Computed values

Task: estimate the rev-vdW-DF2 result for trigonal ScGe$_2$SbS$_5$ (P3m1).
Answer: computed smallest direct gap 0.840 eV

Task: estimate the GW (G0W0@PBE) result for ZrTiO4 (P-4m2).
Answer: computed smallest direct gap 3.890 eV
In experiments on ZrTiO4 (alloy, Pbcn), the band gap is 3.65 eV (diffuse reflectance at room temperature).

Task: estimate the HSE result for rhombohedral LaFeO$_3$ (R$\bar{3}$c) (under an applied pressure of 6 GPa) (remark: doubtful: the step to a band edge, which was taken from another method's bands, may not hold here).
Answer: computed smallest direct gap 3.412 eV

Task: estimate the HSE06@PBE result for InGaAl4N6 (Cm) (+1.6% biaxial strain in the (100) plane).
Answer: computed smallest direct gap 3.652 eV

Q: What does vdW-DF-cx give for rhombohedral PbSnPAs (R3m) (remark: doubtful: the gap is so narrow that the bands may be crossed or inverted)?
A: The computed smallest direct gap is 0.170 eV.

Task: estimate the GGA-PBE result for tausonite (SrTiO$_3$) (under an applied pressure of 4 GPa).
Answer: computed smallest direct gap 2.271 eV
In the lab, SrTiO3 (cubic perovskite, Pm-3m) at ambient pressure shows a smallest direct gap of 3.75 eV (Γ-Γ).

Q: What does GGA-PBEsol give for Cu2ZnHfSe4 (I-4) (-1% uniaxial strain along [001])?
A: The computed smallest direct gap is 1.406 eV.

Q: What does GGA-PBEsol give for trigonal Mg$_4$GeSiO$_8$ (P3m1)?
A: The computed smallest direct gap is 3.908 eV.

Q: What does B3LYP give for CuPt-ordered InGaSb2 (R3m) (at 4 GPa)?
A: The computed smallest direct gap is 0.712 eV.
As measured, Ga0.5In0.5Sb (alloy, F-43m) at ambient pressure has a band gap of 0.43 eV.

Q: What does GGA-PBEsol give for a freestanding sheet of MoO$_3$ (+1% in-plane biaxial strain)?
A: The computed smallest direct gap is 2.712 eV.

Task: estimate the GGA-PBE result for trigonal LaLuO$_2$S (P3m1) (+0.75% biaxial strain parallel to (0001)).
Answer: computed smallest direct gap 2.742 eV

Q: What does HSE06@PBE give for α-Ge$_3$N$_4$ (under an applied pressure of 8 GPa)?
A: The computed smallest direct gap is 4.198 eV.

Q: What does LDA give for trigonal NaLi$_5$P$_2$ (P3m1) (+1% biaxial strain parallel to (0001))?
A: The computed smallest direct gap is 1.671 eV.

Q: What does PW91 give for a sheet of InSe?
A: The computed smallest direct gap is 1.462 eV.

Q: What does PBE0 give for rhombohedral Ag$_3$AsSe$_3$ (R3c)?
A: The computed smallest direct gap is 2.436 eV.

Task: estimate the rSCAN result for orthorhombic Ba$_3$ZrTi$_2$O$_9$ (Amm2) (-3% strain applied along the [100] axis).
Answer: computed smallest direct gap 3.470 eV